Calculated properties

With r2SCAN+rVV10, we obtain for F6PbSi [R-3m, rhombohedral] a ρ_calc of 6.12 g/cm³, an E_hull (compound itself excluded from the hull) of -76 meV per atom and a cohesive energy per atom of 4.82 eV per atom.

Calculations on Ag2Ga2Te3Se [C2] with r2SCAN's bands fitted to HSE06's (with spin-orbit coupling) yield an energy gap E_g of the band structure used, at the HSE06+SOC level of 1.11 eV.

Calculations on Al5GaTe9 [Cm, monoclinic] with r²SCAN yield a ρ_calc of 4.58 g/cm³, an E_hull (compound itself excluded from the hull) of 17 meV per atom and a cohesive energy per atom of 3.27 eV per atom.

With r2SCANh, we obtain for Bi2O3 [Pbcn, orthorhombic] a volume of 17.9 A^3/atom. When Bi2O3 (P-421c) is measured, the volume is 16.88 Å³/atom (diffraction).

With Boltzmann transport with scattering in proportion to the density of states (r2SCAN's bands fitted to HSE06's, with spin-orbit coupling), we obtain for ordered Mg2.5Zn0.5Sb2 [P3m1, trigonal] (temperature: 300, bands: hse06, doping: 19) a Seebeck coefficient at 300 K and an electron concentration of 10¹⁹ cm⁻³ (scattering rate proportional to the DOS) of -200 μV/K and a p-type Seebeck coefficient S (10¹⁹ cm⁻³, 300 K, DOS-proportional scattering) of 124 μV/K.

Calculations on Be2GeS4 [P-42m] with DD-r2SCANH with spin-orbit coupling yield a calculated band-gap energy of 2.57 eV.

With r2SCAN+D4, we obtain for 3R-WS2 [R3m] a ρ_calc of 7.53 g/cm³ and an E_hull (compound itself excluded from the hull) of -920 meV per atom. Measurements on it find a density of 7.73 g/cm³ (3R).

Calculations on Au2O8Pd5(1 0 0) surface [C2/m, monoclinic] with r²SCAN (remark: may be polar) yield a surface formation energy of 1.05 J m⁻².

With r²SCAN, we obtain for K8LiTe [P3m1, trigonal] a volume of 63.3 A^3/atom.

Calculations on fischesserite Ag3AuSe2(3 1 0) surface with r²SCAN yield a surface formation energy of 0.42 J m⁻².

With r²SCAN, we obtain for As7Ba3Cd4CeLiMg [R3m, rhombohedral] a volume of 27.1 A^3/atom.

With PBEsol, we obtain for Hf3N5NbTi [Cm, monoclinic] a volume of 10.9 A^3/atom.